Simulation summary

r²SCAN predicts that Ti<sub>4</sub>NiAg intermetallic (No. 123) has an a-axis length of 2.971 Å, a cell length c of 10.73 Å, a mass density of 6.279 g/cm³, an average nearest-neighbor distance ⟨d<sub>NN</sub>⟩ of 2.713 Å and a mean nearest-neighbour (NN) distance of silver for a coordination number of 12 of 2.924 Å.
GGA-PBEsol gives an arsenic substitutional on antimony (site 2 of 3) in lanthanum manganese palladium antimonide (La<sub>2</sub>MnPd<sub>3</sub>Sb<sub>4</sub>) (No. 21) (1 out of 12) (remark: not the ground state) an a-axis length of 6.453 Å, a b of 6.457 Å, a cell length c of 10.59 Å, an average bond length at the dopant site (4 nearest neighbors) of 2.556 Å and a ΔV<sub>atom</sub>/V<sub>atom</sub> of -1.112 %.
In the lab, Sc2Rh5GaB2 (P4/mbm) shows a = 9.253, c = 3.05 Å (diffraction). r²SCAN gives scandium rhodium gallium boride (Sc<sub>2</sub>Rh<sub>5</sub>GaB<sub>2</sub>) (No. 127) an a-axis length of 9.258 Å and a cell length c of 3.059 Å.
r²SCAN predicts that yttrium tungsten oxide (YWO<sub>4</sub>) (No. 15) has an a-axis length of 6.758 Å, a b of 10.99 Å and a cell length c of 5.037 Å.
GGA-PBEsol gives a lanthanum substitutional on europium in europium hydride chloride (EuHCl) (No. 129) (1 out of 8) an a-axis length of 3.897 Å, a cell length c of 6.840 Å, an average bond length at the dopant site (4 nearest neighbors) of 2.409 Å and a ΔV<sub>atom</sub>/V<sub>atom</sub> of -0.054 %.
HSE06+D3 gives GaGeSe (No. 166) an a-axis length of 3.873 Å, a cell length c of 33.99 Å, a mass density of 4.995 g/cm³, an average nearest-neighbor distance ⟨d<sub>NN</sub>⟩ of 2.440 Å and an average spacing between neighboring layers of 11.33 Å.
r²SCAN predicts that a phosphorus substitutional on arsenic in BaIr<sub>2</sub>BAs (No. 107) (1 out of 5) has an a-axis length of 3.984 Å, a cell length c of 12.13 Å, an average bond length at the dopant site (4 nearest neighbors) of 2.331 Å and a ΔV<sub>atom</sub>/V<sub>atom</sub> of -0.758 %.
r²SCAN gives a lead substitutional on indium in La<sub>2</sub>Ir<sub>4</sub>InGa<sub>3</sub> intermetallic (No. 115) (1 out of 4) an a-axis length of 4.340 Å, a cell length c of 10.48 Å, an average bond length at the dopant site (4 nearest neighbors) of 2.666 Å and a ΔV<sub>atom</sub>/V<sub>atom</sub> of 0.445 %.